hexagonal Co₃ScB₂ (P6/mmm, hexagonal) (uniaxial strain ∥ [112̄0]: +1%) was studied in HSE06, where its theoretical bandgap energy equals 0.00 eV.

Within HSE06, orthorhombic Al₂TlIn₂Sb₅ (Imm2, orthorhombic) (at a pressure of 6 GPa) is found to have a theoretical bandgap energy of 1.05 eV.

cubic Rh₆Zr₂B (Fm3̄m, cubic) was studied in LDA, where its theoretical bandgap energy equals 0.00 eV.

Within evGW0@r2SCAN, rhombohedral ZnMgLi₂H₆ (R3, rhombohedral) (at a pressure of 6 GPa) is found to have a theoretical bandgap energy of 5.03 eV.

Within HSE06, orthorhombic ZnMg₃O₄ (Pmmm, orthorhombic) (uniaxial strain ∥ [010]: -3%) is found to have a theoretical bandgap energy of 4.85 eV.

Within HSE06, orthorhombic Al₄RhRu₃ (Cmmm, orthorhombic) is found to have a theoretical bandgap energy of 0.00 eV.

monoclinic Rb₂K₂NaF₅ (C2/m, monoclinic) was studied in optB88-vdW, where its theoretical bandgap energy equals 5.90 eV.

Within HISS+SOC, monoclinic gallium monotelluride (Cm, monoclinic) is found to have a theoretical bandgap energy of 0.77 eV. As measured, GaTe (C2/m) has a band gap of 1.66 eV (298 K).

orthorhombic SnGaYAl (Pmmm, orthorhombic) was studied in vdW-DF3-opt2, where its theoretical bandgap energy equals 0.00 eV.

Within optB88-vdW, orthorhombic Mo₂Ti (Cmmm, orthorhombic) is found to have a theoretical bandgap energy of 0.00 eV.

hexagonal TaLiO₂ (P6₃/mmc, hexagonal) was studied in MN12-SX, where its theoretical bandgap energy equals 2.76 eV.

tetragonal Au₂TaScCa (I4̄m2, tetragonal) (using the CaScTaIr₂ cell parameters) was studied in HISS, where its theoretical bandgap energy equals 0.00 eV.

TaCu2 (P63/mmc) was studied in HISS+SOC, where its theoretical bandgap energy equals 0.00 eV.

rhombohedral Mg₄SeTe₃ (R3m, rhombohedral) (ε_biax = -2.4% in the (0001) plane) was studied in PBEsol, where its theoretical bandgap energy equals 1.80 eV.

tetragonal Sn₄MgSeTe₄ (I4mm, tetragonal) was studied in HSE06, where its theoretical bandgap energy equals 0.19 eV.

Within HSE06, hexagonal Pt₂Te (P6₃/mmc, hexagonal) (uniaxial strain ∥ [11̄00]: +4.5%) is found to have a theoretical bandgap energy of 0.00 eV.

tetragonal NbScGe (P4/nmm, tetragonal) was studied in r2SCAN, where its theoretical bandgap energy equals 0.00 eV.

Within WC, KRbAg2O4 (Amm2) is found to have a theoretical bandgap energy of 1.04 eV.

1T-hafnium(IV) sulfide was studied in HSE06+D3(BJ), where its theoretical bandgap energy equals 1.84 eV. Experimentally, it has a band gap of 1.96 eV (indirect).

rhombohedral ZnMg₃Ca₂ (R3̄m, rhombohedral) was studied in HSE06, where its theoretical bandgap energy equals 0.00 eV.

corundum-type dititanium trioxide (R3̄c, rhombohedral) was studied in HSE06 (remark: doubtful), where its theoretical bandgap energy equals 0.39 eV. Experiment gives it a band gap of 0.1 eV (corundum, approximate, low-temperature insulating phase).

Within GLLB-SC, trigonal Zn₂BeTe₃ (P3m1, trigonal) is found to have a theoretical bandgap energy of 2.62 eV.

Within DD-r2SCANH, tetragonal Al₂InScN₄ (P4̄m2, tetragonal) is found to have a theoretical bandgap energy of 3.52 eV.

orthorhombic PtPdRb₄H₄ (Cmmm, orthorhombic) (using the Cs₄PdPtH₄ cell parameters) was studied in HSE06, where its theoretical bandgap energy equals 1.78 eV.

orthorhombic ZnTaZr (Imma, orthorhombic) was studied in HSE06, where its theoretical bandgap energy equals 0.00 eV.

Within HSE06, orthorhombic Bi₂ZrHfS₂ (Imm2, orthorhombic) is found to have a theoretical bandgap energy of 0.00 eV.

tetragonal Hf₃S₂ (I4/mmm, tetragonal) was studied in LDA, where its theoretical bandgap energy equals 0.00 eV.

Within MS2, orthorhombic Al₉NbTa₂ (Fmmm, orthorhombic) is found to have a theoretical bandgap energy of 0.00 eV.

Within HSE06, orthorhombic Au₂CsF₃ (Immm, orthorhombic) (using the CsAg₂F₃ cell parameters) (remark: doubtful) is found to have a theoretical bandgap energy of 0.20 eV.

Within HSE06, monoclinic Ga₂AlZn₆V₃ (C2/m, monoclinic) is found to have a theoretical bandgap energy of 0.00 eV.

Within OFR2, monoclinic TaInSr₂O₆ (C2/m, monoclinic) is found to have a theoretical bandgap energy of 4.09 eV. As measured, TaInSr2O6 (P21/c) has a band gap of 3.84 eV (powder, diffuse reflectance).

monoclinic InKS (P2₁/m, monoclinic) (+3% biaxial (001) strain at constant perpendicular cell length) was studied in PBEsol, where its theoretical bandgap energy equals 0.84 eV.